Simulation summary

r2SCAN predicts that the (101) tetragonal triuranium silicide surface (thickness t = 7.3 Å) has a surface energy of 1.8 J/m².
HISS gives the (100) Ti₂Pd₂Ag surface (space group #127) (thickness t = 3.7 Å) (remark: doubtful: it includes the strain energy of another functional's geometry) a surface energy of 1.7 J/m².
r2SCAN gives the (010) K₂Ni₃Se₄ surface (space group #70) (thickness t = 10.4 Å) a surface energy of 0.8 J/m².
PET-MAD-S 1.6 (machine-learned potential) predicts that Rb₂NaLaF₆ (space group #87) has a formation energy of -3.5 eV per atom.
PBEsol gives Cr₂MoVN₄ (space group #187) a volume of 9 Å³ per atom.
LDA predicts that the (100) CaPtZnAl₂ surface (space group #107) (thickness t = 12.4 Å) (remark: doubtful: it includes the strain energy of another functional's geometry) has a surface energy of 1.5 J/m².
r2SCAN gives the (112̄0) ordered In₀.₂Ga₀.₈As₀.₄Sb₀.₆ surface (space group #160) (thickness t = 6.4 Å) an ionization energy of 5.0 eV.
r2SCAN+rVV10 gives Cs2MnZnF6 (space group Fm-3m) a largest spin moment on one atom of 4.461 μB.
PBEsol+D3(BJ) predicts that a neutral Ga vacancy (site 4 of 7) in Ga7NP2As4 (space group P1) (28-atom cell) (remark: doubtful: the cells may differ in a second way, such as a distortion that only some of them made, so their differences needn't come from the stated change) has a calculated widest gap near the Fermi level of 0.314 eV.
PET-OMat-S (machine-learned potential) predicts that ordered Zr₀.₅Ti₁.₅Ni₂InSb (space group #5) has a volume of 18 Å³ per atom.
SOGGA11 gives Ga₆TeSe₂S₃ (space group #156) (remark: doubtful: it includes the strain energy of another functional's geometry) a formation energy of -0.4 eV per atom.
MACE-MPA-0 (machine-learned potential) gives the point defect As_S (4-fold site) in BaCo₂S₃ (space group #63) (1 out of 12) a substitution energy of 0.6 eV.
HSE06+D3(BJ) predicts that a sheet of Sn5S8Se2 (space group C2/m) (2 layers) has a calculated smallest direct gap of 1.773 eV and a hole mass (harmonic mean over directions) of 0.427 m_e.
HSEsol predicts that the (101) YMn₂Ga₄ surface (space group #139) (thickness t = 4.0 Å) has a density of states within about 0.2 eV of the Fermi level of 0.418 states/eV per atom, a spin polarisation near the Fermi level of 9.09 % and a largest spin moment on one atom of 4.420 μB.
PBEsol predicts that the point defect Cl_S (next to 4 Cd) in Cd₃Hg₂ZnS₆ (space group #156) (1 out of 18) has a calculated gap between filled and empty levels of 0.000 eV and a calculated widest gap near the Fermi level of 0.277 eV.
HSE06 gives the (100) MgPt₅Al₂ surface (space group #139) (thickness t = 10.0 Å) a work function of 4.7 eV.
LDA gives the point defect Sn_Pb (site 2 of 2) in PTO (space group #15) (1 out of 8) (remark: doubtful: it includes the strain energy of another functional's geometry) a substitution energy of -0.1 eV.
PBEsol predicts that triclinic copper tungstate (remark: not the ground state) has a density of states within about 0.4 eV of the Fermi level of 0.209 states/eV per atom, a spin polarisation near the Fermi level of -23.87 % and a largest spin moment on one atom of 0.607 μB. Experiment gives it an ordered moment of 0.67 μB (for Cu).
GW (G₀W₀@HSE06) gives the point defect C_N in YTiNO₂ (space group #24) (1 out of 8) a calculated widest gap near the Fermi level of 1.309 eV and a calculated gap between filled and empty levels of 1.309 eV.
PBEsol gives MoInO₄ (space group #15) a density of states within about 0.4 eV of the Fermi level of 0.397 states/eV per atom.
PBEsol gives the (001) Ti₈Zn surface (space group #139) (thickness t = 5.9 Å) a calculated band gap of 0.0 eV.
r2SCAN+D3(BJ) predicts that ordered ScSbSe₁.₅S₁.₅ (space group #6) has an electron effective mass of 0.71 electron masses.
HISS gives dizirconium carbide (space group #164) a density of states within about 0.4 eV of the Fermi level of 0.526 states/eV per atom.
r2SCAN+D3(BJ)-ATM gives the (101̄0) CsVI₃ surface (space group #194) (thickness t = 20.7 Å) (remark: not the ground state) a magnetic moment of 0.6 μB per atom.